RPBE gives Nb2CAs MAX phase a formation energy of -0.6 eV/atom. r²SCAN+D3 predicts that erbium chloride (ErCl3) (C2/m) has a unit-cell parameter a of 6.764 Å, a b lattice parameter of 11.675 Å, a c-axis lattice parameter of 6.366 Å and a β of 110.55 deg. r2SCAN gives europium (Eu) (Im-3m) a spin moment at the Eu site of 7.28 μB. In the lab, Eu (bcc, Im-3m) shows an ordered moment of 5.9 μB (for Eu, neutron diffraction). LDA predicts that iron phosphorus trisulfide (FePS3) (C2/m) has a net magnetization of 0.0 Bohr magnetons per atom. MS2 predicts that cotunnite-type barium bromide has a formation energy of -2.4 eV/atom. In experiments on BaBr2 (Pnma), the formation enthalpy is -757.3 kJ/mol (298 K). r²SCAN+rVV10 predicts that rock-salt rubidium fluoride has a C33 of 73.2 GPa, a C44 of 8.5 GPa and a C66 of 8.5 GPa. Experiment gives it a C44 of 9.65 GPa. r²SCANh predicts that Ba2NiWO6 (Fm-3m) has a cell volume per atom of 13 Å^3/atom. In the lab, it shows a volume of 13.11 Å³/atom (diffraction). optB86b-vdW predicts that zircon terbium vanadate has a compression modulus of 138 GPa. In experiments on it, the bulk modulus is 122 GPa (zircon, powder, 300 K, high-pressure synchrotron XRD).